- CdZn$_{2}$LaMg (space group I$\bar{4}$m2): PET-OMat-S (machine-learned potential) formation enthalpy -0.3 eV/atom
- KRbP$_{2}$F$_{8}$ (space group C2): r2SCAN+D3(BJ) (remark: doubtful: it includes the strain energy of another functional's geometry) formation enthalpy -2.7 eV/atom
- Sc$_{2}$CaO$_{4}$ (space group Fd$\bar{3}$m): r2SCAN+D3(BJ) formation enthalpy -3.7 eV/atom
- AgScSe$_{2}$ (space group C2/m): DFT-LDA (remark: doubtful: it includes the strain energy of another functional's geometry) formation enthalpy -1.0 eV/atom
- LiHfRhGe (space group F-43m): r2SCAN meta-GGA formation enthalpy -0.8 eV/atom
- ordered Si$_{0.375}$Ge$_{0.625}$ (space group Pmm2): SevenNet-l3i5 (machine-learned potential) formation enthalpy 0.0 eV/atom
- ordered Hg$_{0.5}$Zn$_{0.5}$Se (space group Pmc2$_{1}$): DFT-LDA formation enthalpy -0.4 eV/atom
- InPdNb$_{3}$Hf (space group P1): DFT (PBEsol) formation enthalpy -0.2 eV/atom
- SrAg2GaSn (space group Imm2): DFT-LDA (remark: doubtful: it includes the strain energy of another functional's geometry) formation enthalpy -0.4 eV/atom
- Au$_{4}$Rh$_{3}$Ru (space group C222): WC formation enthalpy 0.3 eV/atom
- CaSbO2Cl (space group P21/m): DFT (PBEsol) formation enthalpy -2.1 eV/atom
- Ga$_{2}$Hg$_{2}$O$_{5}$ (space group R3m): r2SCAN meta-GGA formation enthalpy -1.1 eV/atom
- Mg5InAl (space group P4/mmm): r2SCAN+D3(BJ) formation enthalpy 0.0 eV/atom
- Ga$_{4}$CN$_{2}$O (space group I$\bar{4}$2m): PBEsol+D3(BJ) (remark: doubtful: it includes the strain energy of another functional's geometry) formation enthalpy -0.6 eV/atom
- BiTl$_{3}$Se$_{3}$ (space group R3m): DFT-LDA (remark: doubtful: it includes the strain energy of another functional's geometry) formation enthalpy -0.3 eV/atom
- Pd$_{4}$Ru$_{3}$CoSi$_{4}$ (space group I$\bar{4}$2m): r2SCAN meta-GGA formation enthalpy -0.4 eV/atom
- ordered Mg$_{0.5}$Zn$_{0.5}$Cu$_{2}$ (space group F$\bar{4}$3m): r2SCAN+SOC formation enthalpy -0.1 eV/atom
- AgHg2BSe2S2 (space group Pmn21): BEEF-vdW formation enthalpy -0.1 eV/atom
- PtMgAs (space group F$\bar{4}$3m): SCAN formation enthalpy -0.8 eV/atom
- Ga$_{2}$In$_{2}$As$_{3}$Sb (space group Amm2): DFT (PBEsol) formation enthalpy -0.2 eV/atom
- PbCdF$_{6}$ (space group R$\bar{3}$): DFT-LDA formation enthalpy -2.3 eV/atom
- ScAlCO (space group R-3m): HSE06 hybrid DFT formation enthalpy -1.9 eV/atom
- β-Nb$_{2}$N: MS-PBEl formation enthalpy -0.9 eV/atom; vs expt.: formation enthalpy = -255.6 kJ/mol (298.15 K, combustion bomb calorimetry)
- ReCrNb$_{10}$ (space group I4/mmm): MACE-MPA-0 (machine-learned potential) formation enthalpy 0.0 eV/atom
- BaAl2Te4 (space group I422): WC (remark: doubtful: it includes the strain energy of another functional's geometry) formation enthalpy -0.9 eV/atom
- NbTiC$_{2}$ (space group Pmm2): DFT (PBEsol) formation enthalpy -0.2 eV/atom
- InGa6AlN8 (space group P-42m): PET-OMAD-S (machine-learned potential) formation enthalpy -0.6 eV/atom
- Mo2ReS4SeTe (space group #8): SCAN (remark: doubtful: it includes the strain energy of another functional's geometry) formation enthalpy -0.6 eV/atom
- AgBS$_{2}$ (space group C2/c): DFT (PBEsol) formation enthalpy -0.3 eV/atom
- In$_{2}$MoZr$_{3}$C$_{2}$ (space group P3m1): PET-MAD-S 1.6 (machine-learned potential) formation enthalpy -0.7 eV/atom
- As$_{2}$TeSeCl$_{2}$ (space group P$\bar{1}$): PET-OMat-S+D3(BJ) (machine-learned potential) formation enthalpy -0.5 eV/atom
- Ge$_{5}$C (space group P2$_{1}$): PET-OMat-S (machine-learned potential) formation enthalpy 0.5 eV/atom